{"compound": "B2 rhodium aluminide", "method": "r2SCAN", "volume [A^3/atom]": 13}
{"compound": "LaCaNaH₆", "space_group": "P6̄, #174", "method": "r2SCAN+rVV10", "volume [A^3/atom]": 12}
{"compound": "Pb₃MgLi₂", "space_group": "P4/mmm, #123", "method": "r2SCAN", "volume [A^3/atom]": 23}
{"compound": "TaNaO₂", "space_group": "R3m, #160", "method": "r2SCAN", "volume [A^3/atom]": 11}
{"compound": "TiSiTe", "space_group": "I4/mmm", "method": "r2SCAN+rVV10", "volume [A^3/atom]": 21}
{"compound": "Ca₂NO₆H₃", "space_group": "P6̄2m, #189", "method": "r2SCAN", "volume [A^3/atom]": 10}
{"compound": "Ga₂KI₃Br₄", "space_group": "P1, #1", "method": "r2SCAN+rVV10", "volume [A^3/atom]": 36}
{"compound": "L10 titanium aluminide", "method": "PBEsol", "volume [A^3/atom]": 16}
{"compound": "Pr4Sc5Rh7O24", "space_group": "P1", "method": "r2SCAN", "volume [A^3/atom]": 11}
{"compound": "CsPd5TlTe2", "space_group": "P-6m2", "method": "r2SCAN+rVV10", "volume [A^3/atom]": 23}
{"compound": "SiP₂OF₂", "space_group": "P1, #1", "method": "r2SCAN+rVV10", "volume [A^3/atom]": 16}
{"compound": "Cs2Mo3Sb3", "space_group": "P-6m2", "method": "r2SCAN+rVV10", "volume [A^3/atom]": 32}
{"compound": "Ru₂PmP₂", "space_group": "I4/mmm, #139", "method": "r2SCAN", "volume [A^3/atom]": 16}
{"compound": "rock-salt NbC", "space_group": "Fm-3m", "method": "PBE", "volume [A^3/atom]": 11, "observed": "volume = 11.16 Å³/atom (diffraction)"}
{"compound": "InPtNa", "space_group": "P6̄2m, #189", "method": "PBE", "volume [A^3/atom]": 22}
{"compound": "PbRb₂GeBr₆", "space_group": "Pc, #7", "method": "r2SCAN", "volume [A^3/atom]": 36}
{"compound": "ordered K₀.₅Na₀.₅VO₃", "space_group": "C2/c, #15", "method": "r2SCAN", "volume [A^3/atom]": 15, "observed": "volume = 15.07 Å³/atom (296 K, diffraction)"}
{"compound": "CaCl₂ (calcium chloride)", "space_group": "Pca2₁, #29", "method": "r2SCAN", "volume [A^3/atom]": 25, "observed": "CaCl2 (Pnnm): volume = 28.09 Å³/atom (diffraction)"}
{"compound": "GeAs₂Te₄", "space_group": "R3̄m, #166", "method": "r2SCAN+rVV10", "volume [A^3/atom]": 27}
{"compound": "CsCdP", "space_group": "P4/nmm", "method": "r2SCAN+rVV10", "volume [A^3/atom]": 29}
{"compound": "LaFrO₂", "space_group": "R3m, #160", "method": "HSE06", "volume [A^3/atom]": 22}
{"compound": "MoTaS", "space_group": "P4/nmm, #129", "method": "r2SCAN", "volume [A^3/atom]": 17}
{"compound": "NaGaAl", "space_group": "P4/nmm", "method": "r2SCAN", "volume [A^3/atom]": 22}
{"compound": "CsCl-type BiTh", "method": "LDA", "volume [A^3/atom]": 29}